Ta2TiC2 in R-3m
functional: PBEsol
calculated band-gap energy: 0.00 eV

HfZrO₄, nanosheet, +1% uniaxial strain in its plane, at right angles to a shortest lattice vector
functional: HSE06@PBE
calculated band-gap energy: 6.48 eV

Ba2ZrPbO6 in P4/mmm, -1% uniaxial strain along [001]
functional: PBEsol
calculated band-gap energy: 0.68 eV

TaAs in I4₁md, +3% biaxial strain in the (110) plane
functional: r2SCAN
calculated band-gap energy: 0.00 eV

Au₂Ag₄Cl₅Br in P3m1
functional: PBE
calculated band-gap energy: 0.00 eV

SiGe in R3̄m
functional: HSE06
calculated band-gap energy: 0.99 eV
experiment: Si0.5Ge0.5 (alloy, amorphous): optical gap 1.45 eV (film, hydrogenated a-Si,Ge:H, about 50 at.% Ge, glow discharge, Tauc plot)

Ga₂PAs in P4̄m2, on the lattice of In2PAs
functional: PBE+D3(BJ)+SOC
calculated band-gap energy: 0.00 eV
experiment: unstrained GaP0.5As0.5 (alloy, F-43m): band gap 2.05 eV

GeSn₂S₃Se₃ in Cm
functional: rev-vdW-DF2
calculated band-gap energy: 0.39 eV

WMoSSe3 in P3m1
functional: HSE06
calculated band-gap energy: 1.25 eV

Hg2SSe in P-4m2
functional: HSE06
calculated band-gap energy: 0.00 eV

ScYAlN₃ in P3m1
functional: PBE
calculated band-gap energy: 0.36 eV

NaI in Fm3̄m, at 0.5 GPa
functional: HSE06@PBE
calculated band-gap energy: 4.66 eV
experiment: NaI (Fm-3m) at ambient pressure: band gap 5.9 eV

ZrO₂ in P4₂/nmc
functional: PBE0@PBE
calculated band-gap energy: 6.81 eV
experiment: band gap 5.8 eV (tetragonal)

SnGeSe₂ in Pmn2₁, -0.8% biaxial strain in the (010) plane
functional: rev-vdW-DF2
calculated band-gap energy: 0.29 eV

Ni₅Cu₃In₄ in P3m1, +1% uniaxial strain along [0001]
functional: PBEsol
calculated band-gap energy: 0.00 eV

SrTiO3 in P4mm
functional: GLLB-SC
calculated band-gap energy: 3.88 eV
experiment: SrTiO3 (perovskite, Pm-3m): band gap 3.3 eV

Ir₂NiAgAl₄ in Cmmm
functional: r2SCAN
calculated band-gap energy: 0.00 eV

Mg₇ZnO₈ in P2/m
functional: PBEsol
calculated band-gap energy: 3.75 eV

YAl₃O₆ in R3, -1.2% uniaxial strain along [0001]
functional: TPSS
calculated band-gap energy: 5.27 eV

Cd3Al2Pb3C2 in P-6m2, at 3 GPa
functional: PBEsol
calculated band-gap energy: 0.00 eV

FeNiBP in Pm, at 2 GPa
functional: PBE
calculated band-gap energy: 0.00 eV

WO3 in P4/nmm, +4.5% shear strain between [001] and [110]
functional: HSE06@PBE
calculated band-gap energy: 2.18 eV
experiment: unstrained WO3 (P21/c): band gap 2.8 eV (approximate)

WSSe in P6̄m2
functional: HSEsol
calculated band-gap energy: 1.32 eV
experiment: WSSe (P3m1): optical gap 1.84 eV (film, 1 layer, photoluminescence band centre)

MnTi₂O₄ spinel, +1.5% uniaxial strain along [110]
functional: BLYP
calculated band-gap energy: 0.00 eV